Computed values

Calculations on the (11-20) surface of InAl4P3As2 (R3m) (8.0 Å film) with DFT-PBE yield an ionization potential (IP) of 5.48 eV. Calculations on the (100) surface of orthorhombic AgLiF<sub>2</sub> (Pmn2<sub>1</sub>) (thickness t = 9.4 Å) with DFT-PBE yield an ionization potential (IP) of 5.99 eV. With PW91, we obtain for the (001) surface of monoclinic WZnO<sub>4</sub> (thickness t = 5.0 Å) an ionization potential (IP) of 7.68 eV. With DFT (LDA), we obtain for the (110) surface of zinc blende AlP (F-43m) (thickness t = 7.8 Å) an ionization potential (IP) of 6.13 eV. With DFT-HSE06, we obtain for the (111) surface of diamond-cubic Ge (Fd-3m) (H-passivated thin film, t = 13.3 Å) an ionization potential (IP) of 4.79 eV. With DFT-PBEsol, we obtain for the (010) surface of monoclinic Ca<sub>3</sub>SrO<sub>4</sub> (C2/m) (thickness t = 8.6 Å) an ionization potential (IP) of 3.42 eV. Calculations on the (100) surface of tetragonal KH<sub>2</sub>N (P4<sub>2</sub>/ncm) (thickness t = 9.9 Å) with PBEsol+D3 yield an ionization potential (IP) of 3.58 eV. Calculations on the (11-20) surface of rhombohedral BiTlSeTe (R3m) (thickness t = 6.6 Å) with optB88-vdW yield an ionization potential (IP) of 4.52 eV. Calculations on a sheet of MoO3-II (P21/m) (2 layers) with DFT-r2SCAN yield an ionization potential (IP) of 8.85 eV. In experiments on MoO3 (Pnma), the ionisation energy is 9.5 eV. With DFT (LDA), we obtain for the (11-20) surface of rhombohedral NaBiF4 (sodium bismuth fluoride) (R-3m, #166) (thickness t = 6.0 Å) an ionization potential (IP) of 6.30 eV. With rVV10, we obtain for a two-dimensional (2D) nanosheet of orthorhombic Ge<sub>2</sub>SSe (Pmc2<sub>1</sub>) (1L nanosheet) an ionization potential (IP) of 4.85 eV. As measured, Ge2SSe (alloy, Pnma) has an ionisation energy of 5.6 eV (XPS). With DFT-HSE06, we obtain for the (110) surface of ZnTe (F-43m) (10.7 Å film) an ionization potential (IP) of 5.65 eV. In experiments on it, the ionisation energy is 5.76 eV ((110) face). With PBE+D3, we obtain for a 2D slab of monoclinic Sb2SSeTe (P21/m, #11) (1-layer slab) an ionization potential (IP) of 4.96 eV. With DFT-PBEsol, we obtain for a two-dimensional (2D) nanosheet of Ga<sub>5</sub>AlSe<sub>3</sub>S<sub>3</sub> (remark: doubtful) an ionization potential (IP) of 5.57 eV. Calculations on the (11-20) surface of trigonal HgCd<sub>2</sub>S<sub>2</sub>Te (P3m1) (thickness t = 6.4 Å) with DFT-PBEsol yield an ionization potential (IP) of 5.54 eV. Calculations on the (10-10) surface of wurtzite AlN (P6<sub>3</sub>mc) (thickness t = 5.4 Å) with rSCAN yield an ionization potential (IP) of 5.99 eV. When AlN (P63mc) is measured, the ionisation energy is 9.5 eV (air-exposed epitaxial film, unchanged after sputter and anneal, synchrotron ARUPS). Calculations on the (010) surface of monoclinic SnPb<sub>2</sub>S<sub>2</sub>Se (Cm) (thickness t = 8.5 Å) with DFT-PBE yield an ionization potential (IP) of 4.47 eV. Calculations on the (100) surface of tetragonal SnCO<sub>4</sub> (I-4) (thickness t = 9.7 Å) with DFT-PBE yield an ionization potential (IP) of 8.27 eV. Calculations on the (001) surface of orthorhombic BiPO<sub>4</sub> (Cmcm) (thickness t = 10.8 Å) with MS2 yield an ionization potential (IP) of 7.35 eV. Calculations on the (0001) surface of geikielite (TiMgO<sub>3</sub>) (R-3) (thickness t = 18.5 Å) with DFT (LDA) yield an ionization potential (IP) of 6.01 eV. With DFT (LDA), we obtain for a (110) thin film of ZnO (approx. thickness 9 Å, Mg instead of the outermost Zn) an ionization potential (IP) of 4.47 eV. Calculations on a two-dimensional (2D) nanosheet of trigonal In<sub>2</sub>SeS (P-3m1) (1L nanosheet) with PBEsol+D3(BJ) (remark: doubtful) yield an ionization potential (IP) of 6.30 eV. Calculations on a (10-10) thin film of CdO (~12 Å thick) with HSE06@PBE yield an ionization potential (IP) of 6.64 eV. Calculations on the (001) surface of In2MoO6 (P42/mnm) (14.4 Å film) with DFT-PBEsol yield an ionization potential (IP) of 4.52 eV.